DFT results

Ge3Si2 [R3m], -1.5% biaxial strain in the (100) plane
functional: PBEsol
mean atomic volume: 21.2 Å3/atom

InAl5P6 [Cm, monoclinic], ε_[010] = -2%, uniaxial
functional: PET-OMAD-S (machine-learned potential)
mean atomic volume: 21.0 Å3/atom

ScInAlN3 [Cm, monoclinic]
functional: PBEsol
mean atomic volume: 10.8 Å3/atom

hexagonal gallium nitride
functional: PBE+D3(BJ)
mean atomic volume: 11.5 Å3/atom
expt.: volume = 11.52 Å³/atom (diffraction)

gamma-brass (Cu5Zn8)
functional: PBE
mean atomic volume: 13.5 Å3/atom
expt.: volume = 13.46 Å³/atom (diffraction)

FeCoB2 [Amm2], +2% uniaxial strain along [100]
functional: PBE
mean atomic volume: 7.9 Å3/atom

Os4HgPb [P-6m2, hexagonal]
functional: MACE-MPA-0 (machine-learned potential)
mean atomic volume: 16.7 Å3/atom

Sr2ZrSnO6 [Amm2]
functional: rigid-ion Morse (force field)
remark: doubtful
mean atomic volume: 14.0 Å3/atom

lanthanum ferrite [P3m1, trigonal]
functional: PET-OMat-S (machine-learned potential)
mean atomic volume: 14.2 Å3/atom
expt.: LaFeO3 (Pnma): volume = 12.10 Å³/atom (50 K, diffraction)

zirconium nitride [P63/mmc, hexagonal]
functional: PBEsol
mean atomic volume: 11.7 Å3/atom
expt.: ZrN (Fm-3m): volume = 11.99 Å³/atom (diffraction)

InGa2Al2N5 [Cm]
functional: r2SCAN
mean atomic volume: 11.7 Å3/atom

LiScN2F2 [P21/c, monoclinic]
functional: PET-MAD-S 1.6 (machine-learned potential)
mean atomic volume: 11.6 Å3/atom

chalcopyrite copper aluminum diselenide [I-42d, tetragonal]
functional: RPBE
mean atomic volume: 23.8 Å3/atom
expt.: volume = 21.54 Å³/atom (diffraction)

PtSTe [F-43m, cubic]
functional: PBE
mean atomic volume: 25.9 Å3/atom

Pb2HfTiO6 [I4mm, tetragonal], (100)-plane biaxial strain: +1%
functional: PBEsol
mean atomic volume: 13.3 Å3/atom

W2MoN3 [R3, rhombohedral], (0001)-plane biaxial strain: -1.6%
functional: PBEsol
mean atomic volume: 11.3 Å3/atom

InGaSeTe [Ima2, orthorhombic], (001)-plane biaxial strain: -1.2%
functional: PET-OMat-S (machine-learned potential)
mean atomic volume: 29.3 Å3/atom

Li2BiF5 [I4/m, tetragonal]
functional: LDA
remark: doubtful: the cell may not be fully relaxed
mean atomic volume: 14.9 Å3/atom

KAgBr2 [P-3m1, trigonal]
functional: LDA
mean atomic volume: 26.7 Å3/atom

WMoN2Br2 [P-6m2, hexagonal], at 5 gigapascals
functional: r2SCAN+rVV10
mean atomic volume: 14.2 Å3/atom

InSbSeTe2 [Imm2, orthorhombic]
functional: PBEsol
mean atomic volume: 28.4 Å3/atom

ordered Sc0.25In0.75N [Cm, monoclinic]
functional: PBE
mean atomic volume: 15.7 Å3/atom

LuPb2AsO6 [P4/mmm, tetragonal], at 5 gigapascals
functional: PET-MAD-S 1.6 (machine-learned potential)
mean atomic volume: 12.9 Å3/atom

InSbS4 [Cmmm, orthorhombic], at 6 gigapascals
functional: PET-OMAD-S (machine-learned potential)
mean atomic volume: 21.6 Å3/atom